Calculated properties

crystal	space group	theory	result	experiment
C20H19N	P-1	r2SCAN+rVV10 shifted to the HSE06 gap	index of refraction at 589 nm for light polarized 55° from the c-axis 1.68; index of refraction at 589 nm for light polarized 36° from the c-axis 1.84; n(589 nm) at 31° from the b axis 2.15	-
bismuth iron oxide	C2/c, monoclinic	r2SCAN+U shifted to the HSE06 gap	RI at 589 nm (along b) 2.56; n(589 nm) at 30° from the a axis 2.59; index of refraction at 589 nm for light polarized 49° from the c-axis 2.65	BiFeO3 (rhombohedral 3m perovskite, R3c): refractive index = 2.836 (film, 47 nm, at 800 nm, in the basal plane, spectroscopic ellipsometry)
CsK(NO₃)₂	C2/c, monoclinic	r2SCAN shifted to the HSE06 gap	index of refraction at 589 nm for light polarized 30° from the c-axis 1.39; RI at 589 nm (along b) 1.59; n(589 nm) at 50° from the a axis 1.61	-
Ra₂ThS₄ (radium thorium sulfide)	Pbam, orthorhombic	r2SCAN+rVV10 shifted to the HSE06 gap	na(589 nm) 2.30; RI at 589 nm (along b) 2.29; refractive index at 589 nm for light polarized along c 2.35	-
rhombohedral potassium metaniobate	-	r2SCAN shifted to the HSE06 gap	refractive index perpendicular to the c axis at 589 nm 2.25; refractive index at 589 nm for light polarized along c 2.15	KNbO3 (Amm2): refractive index = 2.17 (single crystal, at 633 nm, along c); KNbO3 (perovskite, Amm2): refractive index = 2.33 (single crystal, at 514 nm, in the basal plane, 298 K)
GdBi₂O₄Br	P4/mmm, tetragonal	r2SCAN shifted to the HSE06 gap	refractive index perpendicular to the c axis at 589 nm 2.37; refractive index at 589 nm for light polarized along c 2.26	-
LaNiI (lanthanum nickel iodide)	P-3m1, trigonal	r2SCAN shifted to the HSE06 gap + SOC	refractive index perpendicular to the c axis at 589 nm 1.92; refractive index at 589 nm for light polarized along c 3.37	-
Pr2Fe2O3S2	I4/mmm	r2SCAN shifted to the HSE06 gap	refractive index perpendicular to the c axis at 589 nm 2.44; refractive index at 589 nm for light polarized along c 2.21	-
TlCeP₂S₆	P2₁/c, monoclinic	r2SCAN shifted to the HSE06 gap	RI at 589 nm (along b) 2.21; n(589 nm) at 4° from the a axis 2.22; n (λ = 589 nm, E nearly ⊥ ab) 2.30	-
wurtzite BeSe	P63mc	r2SCAN shifted to the HSE06 gap	refractive index perpendicular to the c axis at 589 nm 2.42; refractive index at 589 nm for light polarized along c 2.45	-
BiGaO₃ (bismuth gallium oxide)	Pnma, orthorhombic	r2SCAN shifted to the HSE06 gap	na(589 nm) 2.48; RI at 589 nm (along b) 2.52; refractive index at 589 nm for light polarized along c 2.52	-
Be₂(BO₃)Cl	R-3c, rhombohedral	r2SCAN shifted to the HSE06 gap	refractive index perpendicular to the c axis at 589 nm 1.58; refractive index at 589 nm for light polarized along c 1.61	-
RbBa₂PaS₅ (rubidium barium protactinium sulfide)	Immm, orthorhombic	r2SCAN+rVV10 shifted to the HSE06 gap	na(589 nm) 2.35; RI at 589 nm (along b) 2.29; refractive index at 589 nm for light polarized along c 2.40	-
TlFe₂Se₂ (thallium iron selenide)	Cmcm, orthorhombic	r2SCAN shifted to the HSE06 gap	na(589 nm) 4.47; RI at 589 nm (along b) 3.75; refractive index at 589 nm for light polarized along c 3.23	-
CoN₂F₂	P-3m1, trigonal	r2SCAN+rVV10 shifted to the HSE06 gap	refractive index perpendicular to the c axis at 589 nm 1.44; refractive index at 589 nm for light polarized along c 1.52	-
SrLaAgTe₃ (strontium lanthanum silver telluride)	C2/m, monoclinic	r2SCAN+rVV10 shifted to the HSE06 gap	n(589 nm) at 33° from the a axis 3.26; RI at 589 nm (along b) 3.31; index of refraction at 589 nm for light polarized 46° from the c-axis 3.42	-
BiSb₃Se₆	P2₁/m, monoclinic	r2SCAN+rVV10 shifted to the HSE06 gap	index of refraction at 589 nm for light polarized 10° from the c-axis 4.48; refractive index n for 589 nm light polarised nearly normal to the b–c plane 5.20; RI at 589 nm (along b) 5.47	-
Ba₃Lu₂O₅Te	P4/mmm, tetragonal	r2SCAN shifted to the HSE06 gap	refractive index perpendicular to the c axis at 589 nm 2.21; refractive index at 589 nm for light polarized along c 2.28	-
Cs₂RuCl₄F₂	I4/mmm, tetragonal	r2SCAN+rVV10 shifted to the HSE06 gap	refractive index perpendicular to the c axis at 589 nm 1.85; refractive index at 589 nm for light polarized along c 1.71	-
Ag₂CdGeTe₃Se	Cm, monoclinic	r2SCAN+rVV10 shifted to the HSE06 gap	index of refraction at 589 nm for light polarized 12° from the c-axis 2.85; RI at 589 nm (along b) 2.88; n(589 nm) at 47° from the a axis 3.11	-
C₂₀H₁₄F₂O₃	P-1, triclinic	r2SCAN+rVV10 shifted to the HSE06 gap	n(589 nm) at 35° from the a axis 1.70; n(589 nm) at 28° from the b axis 1.80; index of refraction at 589 nm for light polarized 30° from the c-axis 2.02	-
C₇H₈O₂S₂	P2₁/c, monoclinic	r2SCAN+rVV10 shifted to the HSE06 gap	index of refraction at 589 nm for light polarized 7° from the c-axis 1.82; refractive index n for 589 nm light polarised nearly normal to the b–c plane 1.91; RI at 589 nm (along b) 1.99	-
C₂₄H₂₈Nd₂O₂₆	P-1, triclinic	r2SCAN+rVV10 shifted to the HSE06 gap	n(589 nm) at 18° from the b axis 1.55; n(589 nm) at 34° from the a axis 1.92; n (λ = 589 nm, E nearly ⊥ ab) 2.01	-
AgReCl₄ (silver rhenium chloride)	P-1, triclinic	r2SCAN+rVV10 shifted to the HSE06 gap	n (λ = 589 nm, E nearly ⊥ ab) 2.19; n(589 nm) at 12° from the a axis 2.52; n(589 nm) at 17° from the b axis 2.55	-